First-principles data

formula	symmetry	case	experiment	functional	remark	result
Sc₂ZrIn	I-4m2	-	-	SCAN+rVV10	-	density of states within about 0.2 eV of the Fermi energy 1.237 states/eV per atom; mean magnitude of the group velocity on the Fermi surface 1.856 10⁵ m/s
Co₂TlSe₂	I4/mmm	-	ordered moment = 0.46 μB (for Co, incommensurate helical structure, moments in ab-plane, neutron diffraction)	GGA-PBEsol	-	density of states within about 0.2 eV of the Fermi energy 0.769 states/eV per atom; spin polarization ratio near the Fermi energy 15.74 %; largest local spin magnetic moment μ_spin 0.729 μ_B
InSbSeTe₂	R-3m	nanosheet, 2-layer stack	-	SevenNet-l3i5+D3(BJ) (machine-learned potential)	-	energy of cleavage 0.43 J/m²
TlSe-type InGaTe₂	-	Sb_Ga center, 1 in every 8 substituted	-	r²SCAN	-	lattice parameter a 8.538 angstrom; c lattice constant 6.912 angstrom; average distance from the impurity site to the 4 nearest atoms 2.942 angstrom; relative change in mean atomic volume 1.790 %
CaO₃	Aea2	-	-	optB88-vdW	doubtful: it includes the strain energy of another functional's geometry	ΔH_f -1.81 eV/atom
Ti₂Mn₂Rh₂GaAl	P-4m2	-	-	GGA-PBEsol	-	density of states within about 0.4 eV of the Fermi energy 0.894 states/eV per atom; spin polarization ratio near the Fermi energy -73.98 %; largest local spin magnetic moment μ_spin 1.096 μ_B
Nb₃W₂Mo₂	R-3m	(10-11) surface, 7.7 Å thin film	-	r2SCAN+SOC	-	work function φ 4.15 eV
FrGaSSe	P-1	-	-	GGA-PBEsol	-	calculated E_g (direct) 2.541 eV
CrFeSb₄	P2/m	(110) surface, 8.3 Å thin film	-	HSE12s	-	density of states within about 0.2 eV of the Fermi energy 0.149 states/eV per atom; spin polarization ratio near the Fermi energy 92.89 %; largest local spin magnetic moment μ_spin 3.866 μ_B
Ca2HgI4	R-3m	sheet, 1 layer	-	r2SCAN+rVV10	-	ionisation energy 6.29 eV
Ni₂SnSb	Pmmn	-	-	GGA-PBEsol	-	density of states within about 0.4 eV of the Fermi energy 0.487 states/eV per atom
Mg₃Zn₅Se₄Te₄	Pm	neutral V_Te center (site 2 of 4), 32-atom simulation cell	-	HSE06	-	mean radial displacement of the defect's first coordination shell (positive outward) -0.205 angstrom; greatest distance moved by any host atom 0.994 angstrom
BeZn₂STe₂	P6₃mc	-	-	r²SCAN	-	calculated electronic band gap 1.01 eV
AgZnGaTe3	Cm	(010) surface, 10.8 Å film	-	mTASK	-	CBM depth below vacuum 3.06 eV
TiCoP	Pnma	(001) surface, 10.2 Å thin film	-	r2SCAN+rVV10	-	density of states within about 0.2 eV of the Fermi energy 0.738 states/eV per atom
Ag3CuCo2Sn2	R-3m	neutral Co vacancy, 32-atom cell	-	vdW-DF-C09	doubtful	net spin magnetisation per cell 0.854 μ_B
2Ha-tantalum(IV) selenide	-	Sb_Se center, 1 in every 16 substituted	-	rVV10	-	substitution energy E_sub 1.97 eV
Ca₄AuAgN₂	Amm2	-	-	HISS	doubtful: the gap is so narrow that the bands may be crossed or inverted	calculated E_g (direct) 0.306 eV
Pd₅In₂Ge	Pbam	(100) surface, 11.2 Å thin film	-	v2-sregTM	-	density of states within about 0.2 eV of the Fermi energy 0.367 states/eV per atom
Zr2TiIr2In3	Amm2	(010) surface, 12.9 Å film	-	LDA	-	work function φ 3.74 eV
La₅PSb₄	I4/mmm	(100) surface, 9.0 Å thin film	-	LDA	doubtful	work function φ 3.72 eV
2H-gallium monosulfide	-	Ge_S center, 1 in every 16 substituted	-	HSE06+D3(BJ)	-	calculated energy separation between the highest filled and lowest empty states 0.738 eV
Li4SnPbS4Se2	Cm	-	-	PET-OMAD-S (machine-learned potential)	-	aggregate shear-wave velocity V_S 1.835 km s⁻¹; Debye temperature from elastic constants 214.1 K
NbTi₂Mo₂S₁₀	Cm	nanosheet, 2-layer stack	-	HSE06+D3(BJ)	-	work function φ 6.19 eV
Hg₄Sr₃ZnO₈	R-3m	-	-	r²SCAN	-	mean atomic volume 18.3 Å³/atom
YPdAl	Pnma	(001) surface, 3.8 Å thin film	-	GGA-PBEsol	-	work function φ 2.90 eV
β′-molybdic anhydride	P2₁/c	Ag_Mo center (site 1 of 2), 1 in every 8 substituted	undoped MoO3 (Pnma): band gap = 2.9 eV	HSE06	doubtful: the cell isn't fully relaxed	calculated largest E_g near the Fermi energy 1.780 eV; calculated energy separation between the highest filled and lowest empty states 1.780 eV; net spin magnetisation per cell 3 μ_B; largest local spin magnetic moment μ_spin 1.653 μ_B
ScBiRu₂O₆	R3	-	-	HSE12	doubtful: the average over energy may be far from the value at the Fermi level itself, and can even change the other way	density of states within about 0.4 eV of the Fermi energy 0.218 states/eV per atom
AgLiCdSiSeS₃	P1	-	-	r²SCAN	-	ΔH_f -0.82 eV/atom
triclinic disilver dimolybdate	-	Mg_Ag center (5-fold site), 1 in every 8 substituted	undoped Ag2Mo2O7 (P-1): band gap = 2.63 eV (diffuse reflectance)	LDA	-	calculated largest E_g near the Fermi energy 1.137 eV; calculated energy separation between the highest filled and lowest empty states 0.000 eV
TaTiW₄Re₈	Amm2	-	-	GGA-PBEsol	-	ΔH_f 0.02 eV/atom
Bi2Te3-type indium sesquitelluride	R-3m	-	-	rVV10	-	density of states within about 0.4 eV of the Fermi energy 0.393 states/eV per atom